Calculated properties

r2SCAN predicts that monoclinic Zn2Ba4PNAs2 [#6] (ε_biax = -0.5% in the (001) plane) (remark: doubtful) has an electron effective mass m* of 0.34 m_0.

HSE06 gives tetragonal MoBa2O5 [#107] a lattice parameter a of 6.170 angstrom, a cell length c of 7.900 angstrom, a crystal density of 4.975 g/cm3 and an avg. NN distance rNN of 2.027 angstrom.

HSE12s gives tetragonal Mo2Ba2PO5 [#123] a calculated electronic band gap of 0.00 eV.

r2SCAN predicts that tetragonal Mn2Ca3O7 [#139] (remark: not the ground state; doubtful) has a calculated electronic band gap of 0.33 eV. Experiment gives Mn2Ca3O7 (Cmc21) a band gap of 1.29 eV (polycrystal, 295 K, diffuse reflectance).